First-principles data

We ran DFT-PBEsol on tetragonal barium titanate in P4mm, tetragonal and found that its volume per atom is 13 Å3/atom. When BaTiO3 (P4mm) is measured, the volume is 12.85 Å³/atom (diffraction).

When β-PdCu is calculated with MACE-MPA-0 (machine-learned potential), the volume per atom is 14 Å3/atom. In the lab, it shows a volume of 13.34 Å³/atom (diffraction).

We ran DFT-PBE on FeB-type hafnium monosilicide in Pnma, orthorhombic (+1% strain applied along the [100] axis) and found that its volume per atom is 17 Å3/atom. When unstrained HfSi (Pnma) is measured, the volume is 16.97 Å³/atom (diffraction).

We ran DFT-PBEsol on CsMn2P2 in I4/mmm (-0.8% biaxial strain in the (001) plane) and found that its volume per atom is 20 Å3/atom. Measurements on unstrained CsMn2P2 (I4/mmm) find a volume of 23.87 Å³/atom (diffraction).